First-principles data

| Compound | Symmetry | System | Theory | Remark | Result | observed |
|---|---|---|---|---|---|---|
| InGaSb2 | Cm | - | DFT-PBEsol | - | shear modulus (Hill average) 24.44 GPa; Young's modulus (Hill average) 62.35 GPa; highest zone-centre vibration of the computed cell 212.7 cm⁻¹; Poisson's ratio (Hill average) 0.275; Vickers hardness (empirical estimate) 3.691 GPa; longitudinal speed of sound in a polycrystal 3.736 km/s | - |
| ZrRuAl | P-62m | - | PET-OMat-S (machine-learned potential) | without LO-TO splitting | highest zone-center phonon 332 cm-1 | - |
| alpha-silver gallate | R-3m | -3% strain along the [0001] axis, no transverse cell relaxation | r2SCAN+D4 | - | theoretical smallest direct gap 2.765 eV | unstrained AgGaO2 (Pna21): band gap = 2.19 eV (powder) |
| Au3Cu5 | Cmmm | under an applied pressure of 12 GPa | r2SCAN+SOC | - | density of states within about 0.2 eV of the Fermi level 0.267 states/eV per atom | - |
| TaTi3Si4 | Pmm2 | - | HSEsol | - | theoretical band gap 0.00 eV | - |
| Cs2NaTaSe4 | I-42m | - | DFT-HSE06 | - | theoretical band gap 2.95 eV | - |
| Be3Zn2SeTe4 | R3m | uniaxial [11-20] strain of -0.75% | DFT-PBEsol | - | lowest optical phonon at the zone centre (negative if imaginary) 37.01 cm⁻¹ | - |
| Ta2RhNiCu2Al2 | P-4m2 | - | HSE12s | - | density of states within about 0.2 eV of the Fermi level 0.234 states/eV per atom | - |
| CdHe2TiF6 | Fm-3m | - | r2SCAN+D3(BJ) | - | static dielectric constant 6.4 | - |
| CsLiCdO2 | P3m1 | - | DFT-PBEsol | - | hole mass (harmonic mean over directions) 1.006 m_e; shear modulus (Hill average) 25.42 GPa; Young's modulus (Hill average) 66.67 GPa; elastic constant C11 83.97 GPa; elastic constant C12 32.51 GPa | - |
| WPt2Se4Te2 | C2/m | - | r2SCAN+rVV10 | - | volume 23.1 Å³/atom | - |
| BaSrNb2O6 | Fm-3m | at 2.5 GPa | DFT-PBEsol | - | density of states within about 0.2 eV of the Fermi level 0.233 states/eV per atom | - |
| InAl2P2Sb | Imm2 | - | PET-OMat-S+D3(BJ) (machine-learned potential) | without LO-TO splitting | highest zone-center phonon 433 cm-1 | - |
| Lu6Pb3O2 | I4/mmm | - | DFT (LDA) | - | density of states within about 0.4 eV of the Fermi level 0.464 states/eV per atom; shear modulus (Hill average) 44.68 GPa; Young's modulus (Hill average) 114.9 GPa; elastic constant C11 156.4 GPa; elastic constant C12 70.35 GPa; elastic constant C13 46.69 GPa | - |
| LaNiSb | P6_3/mmc | - | DFT-HSE06 | - | density of states within about 0.2 eV of the Fermi level 0.250 states/eV per atom | - |
| GaSiCN | P3m1 | lattice parameters set to AlSiCN values | DFT-HSE06 | - | theoretical band gap 4.37 eV | - |
| KCd2InSe2S2 | Fmm2 | - | DFT-PBEsol | - | volume 28.4 Å³/atom | - |
| K2Na2SnO4 | C2/m | - | DFT-r2SCAN | without LO-TO splitting | highest zone-center phonon 526 cm-1 | - |
| KCdSbBrCl5 | P1 | - | PET-OMAD-S (machine-learned potential) | - | volume 31.2 Å³/atom | - |
| CaMgTl2Br3Cl3 | P1 | - | DFT-r2SCAN | doubtful | electron effective mass 0.44 m_e | - |
| CaLaMg4 | Imm2 | lattice parameters set to CaLaIn4 values | DFT-HSE06 | - | theoretical band gap 0.00 eV | - |
| LaCo3Pd2 | Cmmm | - | MACE-MPA-0 (machine-learned potential) | - | lowest optical phonon at the zone centre (negative if imaginary) 74.72 cm⁻¹ | - |
| TiSnPt3Se10 | P3m1 | under an applied pressure of 1.5 GPa | HSE06+D3(BJ) | - | volume 20.1 Å³/atom | - |
| antiperovskite La3InN | Pm-3m | - | DFT-HSE06 | doubtful: it includes the strain energy of another functional's geometry | formation energy -1.00 eV/atom | - |